| compound | symmetry | system | method | remark | top optical phonon [cm⁻¹] | lab value |
|---|---|---|---|---|---|---|
| PtCu5 | C2/m | - | MACE-MPA-0 (machine-learned potential) | without LO-TO splitting | 227 | - |
| Ti4C3N | Pm-3m | - | MACE-MPA-0 (machine-learned potential) | without LO-TO splitting | 602 | - |
| ytterbium scandium silicide YbScSi2 | Amm2 | - | MACE-MPA-0 (machine-learned potential) | without LO-TO splitting | 369 | - |
| rutile titania | P4_2/mnm | (001) in-plane biaxial strain of -1.5% | PBE | without LO-TO splitting | 796 | unstrained TiO2 (rutile, P42/mnm): highest zone-centre phonon = 826 cm⁻¹ (Raman) |
| cubic strontium titanium oxide | - | - | PET-OMat-S (machine-learned potential) | without LO-TO splitting | 509 | highest zone-centre phonon = 546.1 cm⁻¹ (cubic perovskite, single crystal, 300 K, FTIR reflectivity) |
| CoAgAl intermetallic | P3m1 | - | PET-OMat-S (machine-learned potential) | without LO-TO splitting | 303 | - |
| K2BiNbO6 | Fm-3m | on the lattice of K2TaNbO6 | PBEsol | without LO-TO splitting | 897 | - |
| WSTe | - | ultrathin sheet, ε_biax = +1% in plane | Stillinger-Weber (force field) | without LO-TO splitting | 484 | - |
| wurtzite HgTe | P63mc | -1.2% biaxial strain in the (11-20) plane | SevenNet-l3i5 (machine-learned potential) | without LO-TO splitting | 128 | HgTe (zinc blende, F-43m): highest zone-centre phonon = 116 cm⁻¹ (film, 1.5 K, resonant Raman scattering) |
| potassium cadmium phosphide K4CdP2 | R-3m | uniaxial strain ε = +0.8% along [11-20] | PBEsol | without LO-TO splitting | 345 | unstrained K4CdP2 (R-3m): highest zone-centre phonon = 355 cm⁻¹ (powder, far-infrared absorption) |
| cadmium mercury sulfide CdHgS2 | P3m1 | (0001) in-plane biaxial strain of -0.75% | Stillinger-Weber (force field) | without LO-TO splitting | 374 | - |
| tetra-auricupride (CuAu) | - | +2% biaxial strain in (001), no Poisson relaxation | PET-OMat-S (machine-learned potential) | without LO-TO splitting | 168 | - |
| LaYO3 | P3m1 | +3% biaxial strain in the (0001) plane, other dimensions held | PBEsol | without LO-TO splitting | 480 | - |
| PbBrI | P3m1 | (0001) in-plane biaxial strain of +1.6% | LDA | without LO-TO splitting | 117 | - |
| strontium magnesium telluride SrMgTe4 | P2_1/c | - | PBE | without LO-TO splitting | 208 | - |
| In2AsBi | P-4m2 | - | PET-MAD-S 1.6 (machine-learned potential) | without LO-TO splitting | 144 | - |
| magnesium zinc oxide MgZnO2 | P-4m2 | (001) in-plane biaxial strain of +1.5% | PBE | without LO-TO splitting | 515 | - |
| GeSi3C | R3m | - | GFN1-xTB (tight binding) | without LO-TO splitting | 669 | - |
| tin platinum sulfide SnPt2S6 | P-31m | - | SevenNet-l3i5+D3(BJ) (machine-learned potential) | without LO-TO splitting | 318 | - |
| vanadium molybdenum nitride VMoN2 | P-6m2 | (0001) in-plane biaxial strain of +2% | MACE-MPA-0 (machine-learned potential) | without LO-TO splitting | 544 | - |
| Ruddlesden-Popper ZrBa2O4 | I4/mmm | - | PBE | without LO-TO splitting | 512 | - |
| hexagonal-diamond germanium | - | +1.5% biaxial strain in (0001), no Poisson relaxation | PBEsol | doubtful; without LO-TO splitting | 285 | unstrained Ge (4-layer polytype, P63/mmc): highest zone-centre phonon = 299 cm⁻¹ (powder, Raman) |
| SnZn2GeO6 | R3 | - | PBE | without LO-TO splitting | 662 | - |
| AlB2P2Sb | P3m1 | pressurized to 10 GPa | PET-OMat-S+D3(BJ) (machine-learned potential) | without LO-TO splitting | 802 | - |
| Cd2AsCl | P3m1 | -3.6% biaxial strain in the (0001) plane | PBEsol+D3(BJ) | without LO-TO splitting | 257 | - |
| TlAl2 intermetallic | P-3m1 | - | PBE | without LO-TO splitting | 236 | - |
| titanium molybdenum nitride TiMoN2 | P-6m2 | - | PET-OMAD-S (machine-learned potential) | without LO-TO splitting | 607 | - |
| B20 cobalt monosilicide | - | lattice fixed to that of CoGe | PBEsol | without LO-TO splitting | 366 | unstrained CoSi (B20 cubic, P213): highest zone-centre phonon = 423.4 cm⁻¹ (single crystal, 40 K, inelastic neutron scattering) |
| niobium tungsten selenide NbWSe4 | P-3m1 | - | GFN1-xTB (tight binding) | without LO-TO splitting | 303 | - |
| bismuth indium sulfide BiInS3 | - | ultrathin sheet | PBEsol | without LO-TO splitting | 278 | - |
| CsCu3S2 | P-3m1 | -1.5% uniaxial strain along [1-100] | PBE | without LO-TO splitting | 415 | - |
| B1 hafnium monocarbide | - | - | PBEsol | without LO-TO splitting | 450 | - |